| Crystal | Space group | Case | Method | Remark | Result | expt. |
|---|---|---|---|---|---|---|
| LiNbO3-type zinc metastannate | R3c, rhombohedral | +3% biaxial strain in the (11-20) plane | HSE | - | computed smallest direct gap 2.726 eV | unstrained ZnSnO3 (R3c): band gap = 3.4 eV |
| Mg2Al2S2Se3 | P-3m1 | -1.5% uniaxial strain along [1-100] | HSE06+D3 | - | computed smallest direct gap 2.452 eV; energy relative to the unstrained cell 1.499 meV/atom; uniaxial stress, positive in tension -1.423 GPa | - |
| rhombohedral Al8PAs6Sb | R3m, rhombohedral | - | PBEsol0 | - | computed smallest direct gap 2.157 eV | - |
| monoclinic Cu3PSSe3 | Cm, monoclinic | - | r2SCAN+D4+SOC | - | computed smallest direct gap 0.537 eV | - |
| orthorhombic YMoN3 | Pmc21, orthorhombic | - | DFT-LDA | - | computed smallest direct gap 1.607 eV | - |
| orthorhombic InGaPSb | Pmm2, orthorhombic | - | evGW@r2SCAN | - | computed smallest direct gap 0.660 eV | - |
| zinc-blende magnesium telluride | - | -0.8% biaxial strain in the (001) plane | r²SCAN | - | computed smallest direct gap 3.108 eV | unstrained MgTe (zincblende, F-43m): band gap = 3.4 eV (direct, low temperature) |
| tetragonal bismuth oxyselenide | I4/mmm, tetragonal | at 2.5 GPa | DD-r2SCANH | - | computed smallest direct gap 2.292 eV | - |
| monoclinic Ag2CdSiSSe3 | Cm, monoclinic | +2% biaxial strain in the (001) plane, other dimensions held | r²SCAN | - | computed smallest direct gap 0.888 eV | - |
| monoclinic Sc2InAlN4 | Pm, monoclinic | +0.5% biaxial strain in the (010) plane | GW (G0W0@HSE06) | - | computed smallest direct gap 3.292 eV | - |
| Ga2GeSe | I-42d | - | HSE | - | computed smallest direct gap 1.101 eV | - |
| SnSiO4 | I-4 | - | DD-RSH-CAM | - | computed smallest direct gap 8.223 eV | - |
| AuRhS2 | R-3m | - | HISS | - | computed smallest direct gap 3.104 eV; hole mass (harmonic mean over directions) 0.912 m_e; shear modulus (Hill average) 41.94 GPa; Young's modulus (Hill average) 112.9 GPa; elastic constant C11 165.6 GPa; elastic constant C12 65.23 GPa | - |
| monoclinic CsCdInBr2Cl4 | C2, monoclinic | on the lattice of CsZnInBr2Cl4 | HSE | - | computed smallest direct gap 4.642 eV | - |
| triclinic magnesium pyrovanadate | - | +1.6% uniaxial strain along [100], other dimensions held | HSE | - | computed smallest direct gap 4.331 eV | - |
| monoclinic In3AlNP3 | Cm, monoclinic | +1.8% shear strain between [001] and [010] | HSE | - | computed smallest direct gap 0.181 eV | - |
| monoclinic Ge2Nb2O7 | C2/m, monoclinic | - | GW (G0W0@r2SCAN) | - | computed smallest direct gap 2.799 eV | - |
| Ge2Si | P3m1 | - | HSEsol | - | computed smallest direct gap 1.429 eV | - |
| monoclinic HgCd2STe2 | Cm, monoclinic | - | GGA-PBEsol | doubtful: the gap is so narrow that the bands may be crossed or inverted | computed smallest direct gap 0.036 eV | - |
| monoclinic ScSb3STe5 | Pm, monoclinic | - | HSE06+D3(BJ) | - | computed smallest direct gap 0.889 eV; hole mass (harmonic mean over directions) 0.144 m_e | - |
| orthorhombic AgCu2PS4 | Pmn21, orthorhombic | +1.6% biaxial strain in the (001) plane | PBEsol+D3 | - | computed smallest direct gap 1.484 eV | - |
| BaSi2 | P4332 | -1% biaxial strain in the (111) plane | HSE | - | computed smallest direct gap 0.360 eV; energy relative to the unstrained cell 2.244 meV/atom; mean in-plane stress, positive in tension -1.451 GPa | BaSi2 (Pnma): smallest direct gap = 1.39 eV (film, 500 nm, 295 K, direct absorption edge from photocurrent spectrum) |
| orthorhombic Ga4S4TeSe | Imm2, orthorhombic | on the lattice of Al4S4TeSe | HSE | - | computed smallest direct gap 3.104 eV | - |
| orthorhombic BaCu2HfS4 | I222, orthorhombic | - | HSE | - | computed smallest direct gap 2.546 eV | - |